Compound	Space group	System	Functional	Remark	Result	expt.
SrPbO2	No. 11	-	r2SCAN+rVV10	-	magnetization M 0.00 μ_B/atom	-
WAlAs	No. 43	-	HSEsol	-	theoretical band gap 0.00 eV	-
Cr2SiO5	No. 141	-	r2SCAN	-	shear modulus 114 GPa; modulus of elasticity 289 GPa	-
CoGa	No. 148	-	r2SCAN+DMFT at 600 K with a fixed double counting	-	resistivity change with the assumed scattering rate scaled by 0.1 33 %; electronic contribution to the thermal conductivity of the paramagnetic phase at 600 K (DMFT) 13.2 W/mK	-
HfP2O7	No. 14	-	r2SCAN	-	magnetization M 0.00 μ_B/atom	-
MgAl3NOF12	P1	-	HSE06	-	theoretical band gap 4.00 eV	-
In7As5S3	P3m1	-	r2SCAN+rVV10	without scattering by electrons; metallic, and in good metals electrons carry most of the heat; the lattice part leaves out scattering by electrons, so may be too high	r2SCAN-BTE orientationally averaged lattice thermal conductivity at 300 K in the isotopically pure limit 1.92 W/mK; lattice thermal conductivity along the most conductive direction at 300 K (BTE, r2SCAN) 2.64 W/mK	-
InAlF6	No. 149	-	r2SCAN	-	mass density 4.51 g/cm3; energy above the lowest-energy combination of other phases 17 meV per atom; cohesive energy Ec 4.73 eV atom⁻¹	-
RbK3Ta4O12	No. 123	-	r2SCAN	-	electronic contribution to the dielectric constant from r2SCAN 4.87	-
CaGe(BO3)2	R-3	temperature: 300	r2SCAN	-	c-axis phonon thermal conductivity κph at T = 300 K (Boltzmann transport equation, r²SCAN meta-GGA) 8.66 W/mK	-
Rb4SnO4	No. 19	-	r2SCAN	-	shear modulus 11.9 GPa; modulus of elasticity 31.4 GPa	-
Ba2Pb	No. 225	(110) surface	r2SCAN	-	surface energy γ 0.42 J/m^2	-
L12 LaSn3	-	-	r2SCAN	-	heat of formation -0.56 eV atom⁻¹	formation enthalpy -242.8 kJ/mol (powder, direct calorimetry)
Ag2InGaTe4	No. 82	-	r2SCAN	-	B0 44 GPa	-
Na2LiMgB6C6	No. 149	-	PBEsol	-	magnetization M 0.00 μ_B/atom	-
Mg3Nb2N5	C2/m	-	r2SCAN	-	B0 216 GPa	-
PtSnO4	No. 10	-	DD-r2SCANH with spin-orbit coupling	-	theoretical band gap 1.85 eV	-
La2Co3Al9	Cmcm	-	r2SCAN, from the Fermi surface	-	directionally averaged Drude plasma energy 2.12 eV	-
TaBe3	R-3m	-	r2SCAN	-	mean atomic volume 10.4 Å³ per atom	-
Li2Hf(CN2)3	R-3c	-	r2SCANh	-	heat of formation -0.72 eV atom⁻¹	-
calcite-type CrBO3	-	double counting: following, kelvin: 600	r2SCAN+DMFT at 600 K, paramagnetic	-	gap in the paramagnetic DMFT spectral function 3.5 eV; largest dynamically screened local magnetic moment along a single axis in the paramagnetic phase (DMFT) 2.95 Bohr magnetons; largest equal-time local moment along one axis in DMFT 3.08 Bohr magnetons	-
Mg4VO5	No. 166	-	r2SCAN+U	-	shear modulus 129 GPa; modulus of elasticity 309 GPa	-
Te9S	No. 152	-	r2SCAN	-	B0 15 GPa	-
ZnGaON	No. 160	temperature: 300, grain: 20, mass of: Ga, mass: 100.0	Boltzmann equation in the hybrid HSE06, with Ga's mass set to 100	-	average lattice thermal conductivity at 300 K from the Boltzmann transport equation (HSE06, mass of one element changed) 62.96 W/mK; maximum directional κ_lat at T = 300 K from the phonon BTE with HSE06 force constants and an artificial mass for one element 64.35 W/mK; smallest principal value of the HSE06 BTE lattice thermal conductivity tensor at 300 K with the mass of one element artificially altered 60.19 W/mK; lattice thermal conductivity anisotropy ratio κ_max/κ_min at 300 K (BTE, HSE06, one element's mass changed) 1.07; isotopically pure κ_lat at 300 K (orientational average, phonon BTE, HSE06, mass substitution on one element) 68.65 W/mK; mean relative phonon linewidth at 300 K (BTE, HSE06, one element's mass changed) 0.70 %	-
Ta4Ga2C	Fd-3m	-	r2SCAN	-	B0 228 GPa	-
Mg3Au4Zn	P4/mmm	-	r2SCAN	-	r2SCAN electron-phonon resistivity at 300 K in the lowest-resistivity direction 7.43 uOhm cm; r2SCAN electrical resistivity anisotropy ratio (max/min) 1.39; electrical resistivity due to phonon scattering at 77 K, calculated with Ziman's formula and the r2SCAN functional 1.85 uOhm cm; temperature coefficient of the phonon-limited resistivity at 300 K in r2SCAN 0.342 % per K; electron transport lifetime τtr at 300 K (Drude model, r2SCAN) 8.8 fs; r2SCAN plasma frequency 8.22 eV	-
KNa2CoV2O8	P-3	-	HSE06	-	theoretical minimum vertical gap between the valence and conduction bands 4.03 eV	-
Li5Mn3As4	No. 215	double counting: fixed, bands: r2scan, kelvin: 600, wavelength: 5000	r2SCAN+DMFT at 600 K with no U on the anions and a fixed double counting, paramagnetic, from the conductivity under 0.5 eV	-	DMFT plasma energy from the partial conductivity sum rule with a cutoff of 0.5 eV 1.92 eV	-
KHI2	No. 31	-	r2SCANh	-	optical permittivity ε_opt 2.87; lowest optical phonon frequency at Γ 29 cm-1; highest zone-centre vibrational frequency including the LO shift 1610 cm-1	-
Cs2BaPbCl6	No. 14	-	r2SCAN+rVV10	-	shear modulus 6 GPa; modulus of elasticity 17 GPa	-
pyrochlore Hg2Nb2O7	-	-	r2SCAN	-	mean atomic volume 13.1 Å³ per atom	-
rhombohedral LaAlO3	No. 167	temperature: 300	PBEsol	-	lattice thermal conductivity along the most conductive direction at 300 K from the Boltzmann transport equation with PBEsol 8.94 W/mK; PBEsol-BTE mean phonon thermal conductivity at 300 K neglecting phonon-isotope scattering 7.70 W/mK; proportion of heat-carrying phonon scattering caused by 4-phonon interactions at 300 K (Peierls-Boltzmann equation, DFT-PBEsol) 11.2 %; phonon mean free path at 50% cumulative lattice thermal conductivity at 300 K (BTE, PBEsol) 3.3 nm; phonon thermal conductivity in the a direction at 300 K from the BTE with PBEsol force constants 7.07 W/mK; PBEsol phonon thermal conductivity in the b direction at 300 K from Boltzmann transport theory 7.07 W/mK	thermal conductivity 11.5 W/(m K) (295 K, dc heated bar)